Compound & Symmetry & System & lab value & Theory & Remark & Result \\
\hline
KIrS2 & R3m & uniaxially strained by -1.5% along [0001] & - & hybrid DFT (HSE06) & - & lowest zone-center optical phonon frequency (negative if imaginary) 107.8 1/cm \\
ordered Mg0.25Zn0.5Hg0.25Te & Pm & - & - & DFT (PBEsol) & - & effective mass of electrons 0.06 m₀ \\
ordered Mg0.25Cd0.5Zn0.25O & Cm & - & - & PBEsol+D3(BJ) & - & formation energy per atom -1.55 eV per atom \\
AgCuCdSiSe4 & I-4 & uniaxially strained by +3.6% along [110] & - & DFT (PBEsol) & without LO-TO splitting & maximum zone-center phonon frequency (no LO-TO splitting) 384 1/cm \\
ordered SnS0.5Se0.25Te0.25 & Cm & - & - & PET-OMAD-S (machine-learned potential) & without LO-TO splitting & maximum zone-center phonon frequency (no LO-TO splitting) 185 1/cm \\
ordered Ga0.4Al0.6As & C2 & - & - & DFT (PBEsol) & - & transverse acoustic velocity vT in polycrystalline form 3.069 km/s; Debye temperature derived from elastic moduli 358.0 K \\
Li2GeSe2Te & Imm2 & - & - & PET-OMAD-S (machine-learned potential) & - & shear modulus (VRH average) 9.55 GPa; VRH Young's modulus 25.64 GPa; νH 0.343; speed of sound (longitudinal, polycrystalline) 3.122 km/s; transverse acoustic velocity vT in polycrystalline form 1.526 km/s; Debye temperature derived from elastic moduli 174.3 K \\
Y3InN & Pm-3m & - & - & DFT (r2SCAN) & - & density 5.902 g cm⁻³; mean nearest-neighbour (NN) spacing 2.604 Å; cell length a 4.810 Å; average nearest-neighbor distance at the 2-coordinate Y site 2.405 Å \\
CsRbOsO2F4 & Cm & - & - & SevenNet-l3i5 (machine-learned potential) & - & volume 18.9 Å^3/atom \\
B2Ga2Al3P7 & R3m & - & - & hybrid DFT (HSE06) & - & calculated Eg 1.82 eV \\
AuCoO2 & P63/mmc & - & - & DFT (PBEsol) & - & volume 10.8 Å^3/atom \\
MgAgSn & F-43m & - & - & PET-OMat-S (machine-learned potential) & - & shear modulus (VRH average) 15.70 GPa; VRH Young's modulus 42.88 GPa; elastic stiffness coefficient c11 68.27 GPa; elastic stiffness coefficient c12 45.56 GPa; elastic stiffness coefficient c44 19.50 GPa; νH 0.365 \\
V2CPb & P63/mmc & - & - & DFT (r2SCAN) & - & formation energy per atom -0.28 eV per atom \\
SrScF5 & P-1 & on the lattice of SrAuF5 & - & DFT (PBEsol) & - & mean nearest-neighbour (NN) spacing 2.039 Å; average nearest-neighbor distance at the 4-coordinate Sc site 1.938 Å \\
rock-salt SrO & - & - & volume 17.18 Å³/atom (diffraction) & DFT (LDA) & - & volume 16.2 Å^3/atom \\
SnPb5C2 & I-4 & - & - & r2SCAN+SOC & - & calculated Eg 0.00 eV \\